DFT results

According to HSE06, AgHg2GaSeS3 (Cm) has a cell volume per atom of 24.6 A^3/atom.
At the PBEsol level, CrF6Y (#148) (on the lattice of BiCrF6) shows a maximum site-projected spin moment of 2.495 μ_B.
At the PBEsol level, Pb3SSnTe3 (#25) (remark: without LO-TO splitting) shows a highest-frequency Γ mode without LO–TO splitting of 198 1/cm.
According to r²SCAN, Cl4Cs2F2Mn (#139) has an electron effective mass of 1.27 m_0.
According to MACE-MPA-0 (machine-learned potential), Al5N2P2As (R3m) has a cell volume per atom of 16.8 A^3/atom.
At the PBEsol level, ordered TiIn0.5Al0.5 (#123) shows a cell volume per atom of 17.1 A^3/atom.
According to PET-OMat-S (machine-learned potential), ordered ScTe0.5Se0.5 (#166) has a θD from the mean sound velocity of 290.6 K.
According to HSE06, Al2As3In3Sb2 (#160) has a theoretical energy gap of 0.18 eV.
According to WC, InSe2Y (#166) has a heat of formation of -1.30 eV atom⁻¹.
At the r²SCAN+rVV10 level, CuZn2Zr3 (#123) shows a heat of formation of -0.24 eV atom⁻¹.
According to r²SCAN, MgBeZn4Se6 (P3m1) has an electron effective mass of 0.16 m_0.
According to HLE17, GaNiPdSc (#216) (on the lattice of TiPdNiGa) has a N(E) within ~0.2 eV of EF of 0.567 states/eV per atom, an average vF of 5.243 10⁵ m/s and a maximum site-projected spin moment of 0.001 μ_B.
At the r²SCAN+rVV10 level, PtW (#38) shows a N(E) within ~0.2 eV of EF of 0.528 states/eV per atom.
According to BLYP, Co2NbSi2 (I4/mmm) (+0.8% biaxial strain in the (100) plane) has a N(E) within ~0.2 eV of EF of 0.501 states/eV per atom.
At the WC level, CaCl2-type platinum dioxide (-4.5% uniaxial strain along [001]) shows a lowest optical-branch frequency at the BZ center (negative for an imaginary mode) of 175.7 1/cm.
According to HSE06, CHfInSc2 (#123) has an incompressibility of 121 GPa.
According to r²SCAN, Mg2Y3Hf (P4/mmm) has a lowest optical-branch frequency at the BZ center (negative for an imaginary mode) of 66.36 1/cm.
According to PBEsol, Ag3Si2 (#166) (on the lattice of Cu3Si2) has a N(E) within ~0.2 eV of EF of 0.241 states/eV per atom.
According to PBEsol, Mn2Sn2Sr (#139) has a heat of formation of -0.13 eV atom⁻¹.
At the r²SCAN+rVV10 level, AuF6Mn (#148) shows a N(E) within ~0.2 eV of EF of 0.457 states/eV per atom, a spin polarisation of the electronic states near the Fermi level of 100 % and a maximum site-projected spin moment of 2.690 μ_B.
According to AM05, HInO2 (#160) has a cell volume per atom of 11.0 A^3/atom. When HInO2 (Pmn21) is measured, the volume is 9.80 Å³/atom (diffraction).
According to PBEsol, AgCoMg2Zn2 (#12) has a lowest optical-branch frequency at the BZ center (negative for an imaginary mode) of 69.30 1/cm.
According to HSE06, GeTa2V3 (#166) has a cell volume per atom of 14.9 A^3/atom.
At the PBEsol level, Ga7PSb6 (#119) shows a Voigt–Reuss–Hill shear modulus of 31.91 GPa, a VRH-averaged elastic modulus E of 80.07 GPa, a second-order elastic constant C11 of 100.9 GPa, a second-order elastic constant C12 of 23.84 GPa, a second-order elastic constant C13 of 39.08 GPa and a second-order elastic constant C33 of 83.87 GPa.
At the r²SCAN+SOC level, Al6Hf2Y (#191) shows a heat of formation of -0.42 eV atom⁻¹.
According to PBEsol, PbNb2O6 (C2/m) has an incompressibility of 95 GPa.
At the LAK level, CdCsLiSe2 (#119) shows a cell volume per atom of 29.8 A^3/atom.
According to HISS, cubic copper nitride (+2.25% biaxial strain in the (001) plane) has a theoretical energy gap of 1.38 eV. Measurements on unstrained Cu3N (Pm-3m) find a band gap of 1.75 eV.
At the rMS-RPBEl level, Al2In3NP4 (#44) shows a theoretical energy gap of 0.37 eV.
At the LDA (VWN) level, Cu2Sc3Zr (#123) (-2.4% biaxial strain in the (001) plane) shows a N(E) within ~0.2 eV of EF of 1.000 states/eV per atom.
At the r²SCAN level, magnesium boron nitride (#123) (-1% biaxial strain in the (001) plane) shows a theoretical smallest valence-to-conduction band gap at the same k-point of 0.936 eV.
According to r²SCAN, Co3Cr2FeTa6 (#71) has a N(E) within ~0.4 eV of EF of 0.588 states/eV per atom, a spin polarisation of the electronic states near the Fermi level of 54.15 % and a maximum site-projected spin moment of 1.590 μ_B.